C8H12N8O5 (P-1): calculated and measured properties

Volume
- calculated, r2SCAN+rVV10: 8.52 Å³/atom
- measured: 8.94 Å³/atom (200 K, diffraction)
- measured: 9.00 Å³/atom (265 K, diffraction)